Simulation summary

1. GeP2Se6 (R3): r²SCAN+rVV10 theoretical band gap 0.6 eV
2. AuAsO<sub>4</sub> (C2/c): HSE06 theoretical band gap 3.7 eV
3. ScInN2 (Pmc21): HSE06 theoretical band gap 2.8 eV
4. tetragonal BaO2 (I4/mmm): r²SCAN+rVV10 theoretical band gap 2.6 eV
5. MgZr(BO<sub>3</sub>)<sub>2</sub> (R-3): HSE06 theoretical band gap 6.1 eV
6. BaH(OH) (P4/nmm): G0W0 with spin-orbit coupling theoretical band gap 5.0 eV
7. AgIn<sub>3</sub>As<sub>2</sub>S<sub>2</sub> (P-4m2): DD-r²SCANH with spin-orbit coupling theoretical band gap 0.7 eV
8. YCo9Si2 (I41/amd): r2SCAN theoretical band gap 0.0 eV
9. Ca<sub>4</sub>GeN<sub>4</sub> (P2<sub>1</sub>/c): HSE06 theoretical band gap 2.5 eV
10. BaLaNb<sub>2</sub>O<sub>6</sub> (Cmmm): r2SCAN theoretical band gap 0.0 eV
11. AgBS<sub>2</sub> (I-42d): HSE06 theoretical band gap 3.0 eV
12. rhombohedral perovskite BiAlO<sub>3</sub>: HSE06 theoretical band gap 4.1 eV
13. TlTmTe<sub>2</sub> (R-3m): an optimally tuned hybrid (remark: 4f levels left out) theoretical band gap 1.3 eV
14. alpha-GaPO4 (P3121): HSE06 theoretical band gap 6.7 eV [experiment: band gap = 7.1 eV]
15. rutile-type ZrO<sub>2</sub> (P4<sub>2</sub>/mnm): HSE06 theoretical band gap 5.2 eV [experiment: ZrO2 (phase not stated): band gap = 5.8 eV (indirect)]
16. RbN<sub>3</sub> (P4/mmm): r²SCANh theoretical band gap 5.0 eV
17. CaGaP (Pnma): HSE06 theoretical band gap 0.0 eV
18. zinc-blende BeTe: DD-r²SCANH with spin-orbit coupling theoretical band gap 2.8 eV [experiment: band gap = 2.8 eV (zinc blende, 300 K, indirect, optical reflection)]
19. BaCd (Pm-3m): r²SCAN+rVV10 theoretical band gap 0.0 eV
20. Bi<sub>4</sub>O<sub>7</sub> (P-1): HSE06 theoretical band gap 2.2 eV [experiment: band gap = 1.89 eV (optical gap quoted from earlier work)]
21. Ag<sub>2</sub>ZnIn<sub>2</sub>S<sub>5</sub> (Cm): HSE06 theoretical band gap 1.3 eV
22. 9R-BaMnO<sub>3</sub> (R-3m): r2SCAN theoretical band gap 2.5 eV
23. BaAgSeF (P4/nmm): HSE06 theoretical band gap 2.2 eV
24. K2Sn2O3 (I213): DD-r²SCANH with spin-orbit coupling theoretical band gap 2.3 eV